Calculated properties

Calculations on LiNi2AlO4 in Cmmm with PBE+U yield a volume per atom of 9.1 Å^3/atom. Calculations on Li₂MnTl in Fm3̄m with r²SCAN yield an E_form of -0.09 eV/atom. With HSE06, we obtain for RbHgCl3 in P4/mbm a calculated Eg^dir of 1.18 eV. Calculations on Si₄As₂S₁₁ in C2 with r²SCAN yield a calculated Eg^dir of 2.96 eV. Calculations on Rb2CrF6 in Fm-3m with PBE yield a crystal density of 3.35 g/cm³ and a cohesion energy of 4.16 eV/atom. Calculations on BrCl in Cmcm with r2SCAN+D4 yield a crystal density of 3.27 g/cm³ and an E_hull (compound itself excluded from the hull) of -10 meV atom⁻¹. Experiment gives Na2Ti6O13 (C2/m) a volume of 12.20 Å³/atom (diffraction). Calculations on Na₂Ti₆O₁₃ in C2/m with r²SCAN yield a volume per atom of 12.2 Å^3/atom. Calculations on Mn₂PCl in P4mm with r2SCAN+rVV10 yield a maximum altermagnetic spin splitting of 1.26 eV, an average altermagnetic spin splitting of 0.468 eV and an energy of the lowest non-altermagnetic order relative to the lowest altermagnetic order of 18.1 meV per magnetic atom. With r²SCAN, we obtain for LaAg₂ in P6/mmm a volume per atom of 24.8 Å^3/atom. With HSE06, we obtain for Rb₂AgAsSe₄ in I4̄2m a calculated E_gap of 1.68 eV. With r²SCAN, we obtain for LiCrTaO₄ in Imma a largest atom-resolved magnetic moment of 2.99 μ_B, a magnetization of 0.00 T and an E(lowest non-FM order) − E(FM) of -83 meV per magnetic atom. Calculations on RbCrCl₃ in C2/m with r2SCAN+U+rVV10 yield a crystal density of 3.13 g/cm³ and an E_hull (compound itself excluded from the hull) of -8 meV atom⁻¹. With r2SCAN+U, we obtain for CoF₃ in I4₁/a a calculated Eg^dir of 2.28 eV. With PBE, we obtain for C15 YRh₂ a shear modulus μ of 64 GPa and a Young's modulus E of 168 GPa. With r2SCAN+rVV10, we obtain for NaTaSe2 in P63/mmc a first-stage gravimetric selenium release capacity of 32.7 %. Calculations on Na₂CuN in Pbcm with HSE06 yield a calculated Eg^dir of 1.68 eV, a crystal density of 3.33 g/cm³ and an E_hull (compound itself excluded from the hull) of 99 meV atom⁻¹.